[MS2] ordered Ga0.75Al0.125In0.125As0.875Sb0.125 (space group Cm) (remark: doubtful: it includes the strain energy of another functional's geometry): formation enthalpy = -0.3 eV/atom
[PET-OMAD-S (machine-learned potential)] AuGaSe2 (space group I-42m): formation enthalpy = -0.3 eV/atom
[SevenNet-0 (machine-learned potential)] tetragonal caesium perrhenate (space group I41/amd): formation enthalpy = -1.9 eV/atom [experiment: CsReO4 (Pnma): formation enthalpy -1076 kJ/mol (298 K)]
[GGA-PBEsol] Al2O3 (space group P21/c): formation enthalpy = -3.0 eV/atom [experiment: Al2O3 (corundum, R-3c): formation enthalpy -1675.7 kJ/mol (single crystal, 298.15 K, combustion calorimetry)]
[r²SCAN] HfTi3Cr3N7 (hafnium titanium chromium nitride) (space group I4mm) (remark: not the ground state): formation enthalpy = -1.4 eV/atom
[HSE] InSnBr3 (indium tin bromide) (space group R-3) (remark: doubtful: it includes the strain energy of another functional's geometry): formation enthalpy = -0.8 eV/atom
[GGA-PBEsol] ilmenite nickel titanium oxide (space group R-3) (remark: not the ground state): formation enthalpy = -2.1 eV/atom [experiment: formation enthalpy -1202 kJ/mol (298 K, Kubaschewski's thermochemical tables)]
[HSE] Hf6FeSn2 (space group P-62m): formation enthalpy = -0.2 eV/atom
[SCAN+rVV10] Sc2AlSi2 (space group P4/mbm): formation enthalpy = -0.8 eV/atom
[HSE] delafossite ScAgO2 (space group R-3m): formation enthalpy = -2.4 eV/atom
[PET-OMat-S (machine-learned potential)] Ta-Nb-Co compound TaNb6Co6 (space group R-3m): formation enthalpy = -0.2 eV/atom
[GGA-PBEsol] SrSc2S3O (space group Cmc21): formation enthalpy = -2.3 eV/atom
[MS2] ordered IrBiTe0.25S0.75 (space group R3) (remark: doubtful: it includes the strain energy of another functional's geometry): formation enthalpy = -0.2 eV/atom
[vdW-DF3-opt2] Ca2NbN3 (space group C2/c) (remark: doubtful: it includes the strain energy of another functional's geometry): formation enthalpy = -1.4 eV/atom
[HSE] Nb-Ni-Al compound NbNi2Al3 (space group P4/mmm) (remark: doubtful: it includes the strain energy of another functional's geometry): formation enthalpy = -0.6 eV/atom
[GGA-PBEsol] VMo4Ge3 (vanadium molybdenum germanide) (space group I4/mcm): formation enthalpy = -0.3 eV/atom